Simulation summary

[HSEsol+SOC] Ga4AlP3Sb2(010) surface (Cm, monoclinic), 6.1 Å thick film (remark: doubtful: it includes the strain energy of another functional's geometry): specific surface energy = 0.80 J/m2
[TASK] VTaO4 (I4_1md, tetragonal), Hf on the Ta site, 1 out of 6: total spin magnetic moment of the cell = 11 μ_B, largest single-site spin moment (m_max) = 1.984 μ_B
[WC] Sc2TiAs3(110) surface (I4/mmm, tetragonal), 10.6 Å thick film: DOS within ~0.2 eV of E_F = 0.393 states/eV per atom
[PBEsol] ordered In0.25Ga0.75Sb (R3m, rhombohedral), neutral In-on-Ga antisite (site 6 of 6), 48-atom supercell, elemental reference states: defect formation enthalpy ΔH_f = 0.11 eV
[HLE17] AuCu3-type USn3(111) surface, 5.2 Å thick film (remark: not the ground state): computed bandgap = 0.00 eV; vs experiment: bulk USn3 (Pm-3m): band gap 0 eV (a metal, no gap)
[HSE06] ordered Sn0.0625Ge0.125Si0.8125 (P-42m, tetragonal), As on the Ge site (site 1 of 2), 1 out of 4: computed max. energy gap near E_F = 0.781 eV, computed energy of the lowest unoccupied state relative to the highest occupied state = 0.000 eV
[HISS] Mg2LaSi2 (P4/mmm, tetragonal): DOS within ~0.4 eV of E_F = 0.263 states/eV per atom
[PBEsol] wolframite-type GaTaO4 (P2/c), Re substituting for Ta, 1 in 4 (remark: doubtful): computed max. energy gap near E_F = 1.979 eV; vs experiment: undoped GaTaO4 (P2/c): band gap 4.61 eV (powder, diffuse reflectance)
[LDA] CaMnF6 (C2/m), (010) surface, 5.7 Å film: ionization energy = 7.78 eV
[HSE06] FeCo4Pt(10-10) surface (P6/mmm, hexagonal), 3.5 Å thick film: computed bandgap = 0.00 eV
[HSE06] MoSi2-type Au2Al, Mo on the Al site, 1 out of 9 (remark: doubtful): total spin magnetic moment of the cell = 1.373 μ_B
[r2SCAN+D3(BJ)+SOC] HgBi2(10-10) surface (P-3m1, trigonal), 11.7 Å thick film: work function φ = 4.04 eV
[r2SCAN] ordered Mg0.75Cd0.25Te (P-4m2, tetragonal), Bi on the Te site (next to 2 Cd and 2 Mg), 1 out of 16 (remark: doubtful): total spin magnetic moment of the cell = 0.333 μ_B, largest single-site spin moment (m_max) = 0.112 μ_B
[HSEsol] Ti3VTe8 (R-3m, rhombohedral): largest single-site spin moment (m_max) = 1.917 μ_B
[HSE06+D3(BJ)] Nb2RhS6 (C2/m, monoclinic), isolated sheet, 1L nanosheet: computed bandgap = 0.00 eV
[r2SCAN] LaBiRu2O6 (R3, rhombohedral), Ge on the Bi site, 1 out of 4: lattice parameter a = 5.677 Å, cell length c = 13.16 Å, avg. dopant–NN distance (6 neighbors) = 2.193 Å, relative variation of the volume per atom = -0.732 %
[DD-PBE0] AuAsS4 (P-1, triclinic), neutral Au-on-S antisite (site 3 of 4), 36-atom simulation cell (remark: doubtful): computed max. energy gap near E_F = 1.119 eV
[r2SCAN] Ca2MgPt2 (Immm, orthorhombic): E_form = -0.94 eV atom⁻¹
[HSE06] Mg2RuSn (P6_3/mmc, hexagonal): DOS within ~0.2 eV of E_F = 0.491 states/eV per atom
[r2SCAN+rVV10] La3FeGa3Ge2 (P31m, trigonal), neutral H interstitial, 27-atom simulation cell: DOS within ~0.4 eV of E_F = 0.409 states/eV per atom, spin polarization near E_F = -0.03 %, total spin magnetic moment of the cell = 5.304 μ_B, largest single-site spin moment (m_max) = 2.299 μ_B
[LDA] AgAl(110) surface (P4/mmm, tetragonal), 10.1 Å thick film: computed bandgap = 0.00 eV
[BEEF-vdW] AgCuSnTe3 (P2_1/m, monoclinic), neutral Te-on-Ag antisite, 24-atom supercell, elemental reference states (remark: doubtful: it includes the strain energy of another functional's geometry): defect formation enthalpy ΔH_f = 0.57 eV
[LDA] NiAs-type CoS (P63/mmc), (10-10) surface, 5.7 Å film: DOS within ~0.2 eV of E_F = 1.109 states/eV per atom
[r2SCAN+rVV10] Co3CuAl4(110) surface (P2/m, monoclinic), 4.6 Å thick film: computed bandgap = 0.00 eV